Simulation summary

When BaPbTi2O6 (Amm2) is calculated with r²SCAN, the formation energy is -3.01 eV/atom. We ran GFN1-xTB (tight binding) on SnSiGe2 (P3m1) (+0.8% biaxial strain in the (0001) plane) and found that its volume is 25.8 Å³/atom. When D023 hafnium trialuminide (I4/mmm, #139) (+1.5% (100) biaxial strain) is calculated with vdW-DF-cx, the density of states within about 0.2 eV of the Fermi level is 0.282 states/eV per atom. When W2MoSi6 (Fmmm) (-0.75% uniaxial strain along [001]) is calculated with MACE-MPA-0 (machine-learned potential), the volume is 13.5 Å³/atom. When trigonal Sc$_5$FeN$_6$ (P$\bar{3}$m1, #164) is calculated with PET-OMat-S (machine-learned potential), the elastic constant C44 is 140.9 GPa, the Poisson's ratio (Hill average) is 0.206, the longitudinal speed of sound in a polycrystal is 9.086 km/s, the transverse speed of sound in a polycrystal is 5.529 km/s and the elastic Debye temperature is 822.8 K. When alpha-tantalum hemicarbide (P$\bar{3}$m1, #164) (+1% (0001) biaxial strain) is calculated with GGA-PBEsol, the volume is 13.8 Å³/atom. When unstrained Ta2C (P-3m1) is measured, the volume is 13.77 Å³/atom (293 K, diffraction). We ran optB88-vdW on 1T-TiSe2 (P-3m1) (at 6 GPa) and found that its volume is 20.0 Å³/atom. In the lab, TiSe2 (P-3m1) at ambient pressure shows a volume of 21.60 Å³/atom (diffraction). When trigonal ordered HfS$_{1.2}$Se$_{0.8}$ (P$\bar{3}$m1, #164) (ordered, space group P$\bar{3}$m1, 20% unlike pairs) is calculated with HSE06@PBE, the computed smallest direct gap is 1.911 eV. When Ga3AlN3As (P3m1) is calculated with TPSS (remark: doubtful: it includes the strain energy of another functional's geometry), the formation energy is -0.39 eV/atom. We ran GGA-PBE on cubic ordered Sc$_{0.75}$Al$_{0.25}$N (Pm$\bar{3}$m, #221) and found that its volume is 10.9 Å³/atom. We ran PET-MAD-S 1.6 (machine-learned potential) on BeSiAs2 (R3m) and found that its volume is 19.0 Å³/atom. When orthorhombic Ga$_2$AlSb$_3$ (Imm2, #44) is calculated with GGA-PBE, the lattice constant a is 4.413 Å, the lattice constant b is 13.20 Å, the lattice constant c is 6.199 Å, the density is 4.892 g/cm³, the mean distance to the nearest neighbour is 2.690 Å and the shortest distance from Al to its first shell of neighbours is 2.695 Å. When monoclinic CdSnCu$_2$O$_4$ (C2, #5) is calculated with PBE+D3(BJ), the magnetic moment is 0.04 μB/atom. When monoclinic Li$_2$GaAlO$_4$ (Pc, #7) (+3% (001) biaxial strain) is calculated with GGA-PBEsol, the longest distance from O to its first shell of neighbours is 2.079 Å and the strain normal to the (001) plane is -1.962 %. We ran GGA-PBE on rhombohedral ordered PbSe$_{0.5}$Te$_{0.5}$ (R$\bar{3}$m, #166) (+0.5% (0001) biaxial strain) and found that its volume is 32.6 Å³/atom. When geikielite (magnesium titanate) (R$\bar{3}$, #148) is calculated with GGA-PBE (remark: doubtful), the electron effective mass is 3.57 m_e. When trigonal Cd$_3$MgZn$_2$O$_6$ (P31m, #157) (-1% [11$\bar{2}$0] uniaxial strain) is calculated with GGA-PBEsol, the lowest optical phonon at the zone centre (negative if imaginary) is 67.36 cm⁻¹. We ran GFN1-xTB (tight binding) on a sheet of niobium diselenide (in-plane uniaxial ε = +1%, ⊥ shortest lattice translation) and found that its lowest optical phonon at the zone centre (negative if imaginary) is 103.1 cm⁻¹. We ran GGA-PBE on rhombohedral ordered Si$_{0.5}$Ge$_{0.5}$ (R$\bar{3}$m, #166) (-0.5% (11$\bar{2}$0) biaxial strain) and found that its energy relative to the unstrained cell is 0.632 meV/atom and its mean in-plane stress, positive in tension is -0.875 GPa. We ran HSE06@PBE on trigonal sulfur (P3$_1$21, #152) (+1.5% (0001) biaxial strain) and found that its computed smallest direct gap is 3.247 eV. When a sheet of ordered InSe$_{0.5}$S$_{0.5}$ is calculated with GGA-PBE (remark: doubtful), the electron affinity is 4.91 eV. We ran HSE on hexagonal molybdenum disilicide and found that its computed smallest direct gap is 1.092 eV. We ran PET-OMat-S (machine-learned potential) on rhombohedral Pb$_5$C$_3$Ge$_2$ (R3m, #160) and found that its elastic constant C11 is 71.88 GPa, its elastic constant C12 is 23.81 GPa, its elastic constant C13 is 15.15 GPa, its elastic constant C33 is 53.00 GPa and its elastic constant C44 is -7.94 GPa. We ran LDA+U on perovskite potassium nickel trifluoride (+1.5% (001) biaxial strain) (remark: not the ground state) and found that its computed band gap is 3.61 eV. Experimentally, unstrained KNiF3 (cubic perovskite, Pm-3m) has a band gap of 6.2 eV (approximate value).